DFT results

marcasite FeS2 (space group Pnnm) (+1.5% biaxial strain in the (001) plane) was studied in PBE (remark: without LO-TO splitting), where its highest Γ-point phonon frequency equals 435 1/cm. As measured, unstrained FeS2 (Pnnm) has a highest zone-centre phonon of 455 cm⁻¹ (Raman scattering). Within PET-OMAD-S (machine-learned potential), TiNbSiGe (space group Pmmm) is found to have an average volume per atom of 16 Å³/atom. Within r²SCAN+D3(BJ), WNbO4 (space group P-6m2) (-2% biaxial strain in the (0001) plane) is found to have an electronic density of states near the Fermi level (within about 0.2 eV) of 0.429 states/eV per atom. Within PW91, ordered AlP0.5As0.5 (space group Cm) (remark: doubtful) is found to have an effective mass of electrons of 0.32 m_0.